Calculated properties

1. HfPd3Zn2 in No. 123: LDA theoretical electronic band gap 0.00 eV
2. Au2ZnSiTe4 in No. 121: LDA (VWN) theoretical electronic band gap 0.00 eV
3. 4H-Ag, (0001) biaxial strain, ε = -1%: HSE theoretical electronic band gap 0.00 eV [expt.: unstrained Ag (Fm-3m): band gap = 0 eV (a metal, no gap)]
4. Sr6Se3TeS2 in No. 12, keeping the Ba6Se3TeS2 lattice: HLE16 theoretical electronic band gap 3.60 eV
5. Zn3STe2 in No. 164: WC theoretical electronic band gap 0.00 eV
6. NbVO5 in Pmn21, +1.6% biaxial strain in the (001) plane: rev-vdW-DF2 theoretical electronic band gap 1.78 eV
7. ZrSi2C3 in No. 44, +3% strain along [010], no Poisson relaxation: vdW-DF theoretical electronic band gap 0.67 eV
8. B2NSb in No. 122: GGA-PBEsol theoretical electronic band gap 0.97 eV
9. MgZnO2 in No. 12: r²SCAN theoretical electronic band gap 2.93 eV [expt.: Mg0.5Zn0.5O (alloy): band gap = 4.5 eV (film)]
10. HfZrN in No. 156: HSE theoretical electronic band gap 0.00 eV
11. zinc-blende AlAs in F-43m: WC theoretical electronic band gap 1.34 eV [expt.: band gap = 2.16 eV (approximate)]
12. Mo2PtS6 in No. 12, keeping the Sn2PtS6 lattice: HSE theoretical electronic band gap 0.00 eV
13. PtPbBiO6 in No. 149, (0001) plane strained biaxially by +2.4%, remaining dimensions unchanged: vdW-DF3-opt2 theoretical electronic band gap 0.00 eV
14. CaPtCN in P4/nmm, on the lattice of CaNiCN: HSE theoretical electronic band gap 0.00 eV
15. Zn2SeTe in I-42d: DD-RSH-CAM theoretical electronic band gap 2.46 eV [expt.: ZnSe0.5Te0.5 (alloy, F-43m): band gap = 2.12 eV]
16. cubic perovskite RbVF3: r2SCAN+D3(BJ) theoretical electronic band gap 2.79 eV